DFT (PBE) run on BaNaP [P6̄2m, No. 189] finished: E_form = -0.78 eV per atom
DFT (PBE) run on Mg2ZnSi2 [P2/c] (remark: doubtful: it includes the strain energy of another functional's geometry) finished: E_form = 0.10 eV per atom
rev-vdW-DF2 run on SnGeSSe [Pmc2₁, No. 26] finished: E_form = -0.41 eV per atom
DFT (PBEsol) run on CsCl-type AlRu finished: E_form = -0.63 eV per atom [observed: formation enthalpy -120 kJ/mol]
DFT (PBEsol) run on Zr₂LuLaO₇ [Imma, No. 74] finished: E_form = -3.51 eV per atom
revPBE run on RuIr [R-3m] (remark: doubtful: it includes the strain energy of another functional's geometry) finished: E_form = -0.01 eV per atom
MACE-MPA-0 (machine-learned potential) run on Cu₃InO₂ [R3̄m, No. 166] finished: E_form = -0.53 eV per atom
MACE-MPA-0 (machine-learned potential) run on SiO2 [P6422] finished: E_form = -2.97 eV per atom [observed: SiO2 (P3121): formation enthalpy -910.9 kJ/mol, or -3.147 eV/atom (298 K, Kubaschewski thermochemical tables)]